PBEsol run on In4GaAlP6 (Cm) (remark: doubtful) finished: mean high-frequency relative permittivity = 10.65
SCAN run on hafnium zirconium tantalum selenide HfZrTaSe6, isolated sheet (remark: doubtful) finished: near-Fermi-level density of states (DOS, window half-width ≈ 0.2 eV) = 0.417 states/eV per atom
PBE run on Co-Ni-Cu compound Co2Ni3Cu2 (R3m) finished: volume = 11 Å³ per atom
PBE+D3(BJ) run on cadmium lead copper oxide CdPb2CuO4 (Pmm2), at 6 GPa finished: a = 5.763 Å, lattice parameter b = 5.771 Å, lattice constant c = 3.421 Å, density ρ = 9.549 g/cc, mean nearest-neighbor separation = 2.098 Å, mean distance d_avg of the 4 nearest atoms from the Pb site = 2.366 Å
HSE06 run on Mg5ZnO6 (P2/m), +0.75% shear strain between [001] and [100] finished: theoretical minimum direct band gap = 5.372 eV
PBE run on LaTiO2S (P4/mmm) finished: a = 4.000 Å, lattice constant c = 4.796 Å, density ρ = 5.427 g/cc, mean nearest-neighbor separation = 2.245 Å
LDA run on Heusler Ni2VSn (Fm-3m) finished: near-Fermi-level density of states (DOS, window half-width ≈ 0.2 eV) = 1.117 states/eV per atom, mean Fermi velocity ⟨v_F⟩ = 2.084 10⁵ m/s, spin polarisation near the Fermi level = 43.62 %, maximum local spin moment = 0.494 μB
SevenNet-0 (machine-learned potential) run on In2ScAlN4 (R3m), -0.5% biaxial strain in the (0001) plane finished: volume = 12 Å³ per atom
PBEsol run on GeBi2Se2Te2, isolated sheet finished: a = 4.151 Å, mean nearest-neighbor separation = 2.911 Å, thickness d from the bottommost to the topmost atom = 10.71 Å
PBEsol run on tetragonal silver mercury iodide finished: a = 6.306 Å, lattice constant c = 12.63 Å, density ρ = 6.111 g/cc, mean nearest-neighbor separation = 2.795 Å, shortest Ag–X distance (X in the first shell) = 2.790 Å, maximum first-shell bond length around silver = 2.792 Å [experiment: a = 6.29, c = 12.55 Å (powder), density 6.02 g/cm³]
PBE run on AlAsO4 (I-4), -1.6% biaxial strain in the (001) plane finished: harmonic average of the effective mass of holes over crystal directions = 5.807 mₑ, energy relative to the unstrained structure = 0.859 meV atom⁻¹, average in-plane stress (tensile positive) = -0.511 GPa
RPBE run on PbGeSSe (Pmn21), [001]–[100] shear strain: +1.5% finished: theoretical E_gap = 0.5 eV
rev-vdW-DF2 run on gold aluminum sulfide AuAlS2 (P4/mmm), (010) plane strained biaxially by +0.5% finished: volume = 18 Å³ per atom
PBEsol0 run on indium scandium oxide InScO3 (R3c), at 20 GPa finished: theoretical E_gap = 5.6 eV
PBEsol run on Zn2HgSeTe2 (P3m1) finished: formation enthalpy = -0.3 eV per atom
PBE run on Ti-Hf-Nb-Ru compound TiHfNb3Ru5 (Pm) finished: formation enthalpy = -0.4 eV per atom